Simulation summary

Calculations on C14 GdRu2 with optB88-vdW yield a formation enthalpy of -0.30 eV/atom. In the lab, it shows a formation enthalpy of -65.1 kJ/mol (powder, direct synthesis calorimetry).

With r²SCAN, we obtain for Ba2V2Te2O11 in P21/m a formation enthalpy of -2.36 eV/atom.

With r2SCAN0, we obtain for Mo3Sb7 in Im-3m a formation enthalpy of -0.04 eV/atom.

Calculations on rhombohedral perovskite cesium tribromogermanate with r2SCAN-L yield a formation enthalpy of -1.20 eV/atom.

With revTPSS, we obtain for L21 Pd2HfGa a formation enthalpy of -0.77 eV/atom.

Calculations on andradite (Ca3Fe2Si3O12) with r2SCAN+U yield a formation enthalpy of -2.97 eV/atom. Experiment gives Ca3Fe2Si3O12 (Ia-3d) a formation enthalpy of -1376.8 kcal/mol (andradite).

With MS2, we obtain for trigonal SrBi2O6 in P-31m a formation enthalpy of -1.42 eV/atom.

Calculations on hexagonal yttrium indate (YInO3) in P6_3cm with r2SCAN+D3 yield a formation enthalpy of -2.90 eV/atom.